Computed values

| formula | space group | system | theory | calculated E_g (direct) [eV] | experiment |
|---|---|---|---|---|---|
| Ca3Zn5O8 | P3m1, trigonal | - | GW (G0W0@HSE06) | 3.229 | - |
| MgO | P63/m | - | SCAN | 3.818 | MgO (Fm-3m): band gap = 7.8 eV (direct) |
| TeO3 (tellurium(VI) oxide) | R-3c, rhombohedral | - | sX-LDA | 2.783 | - |
| GeS | P3m1 | -1% biaxial strain in the (0001) plane | HSE12s | 2.731 | unstrained GeS (Pnma): smallest direct gap = 1.6 eV (single crystal, room-temperature absorption) |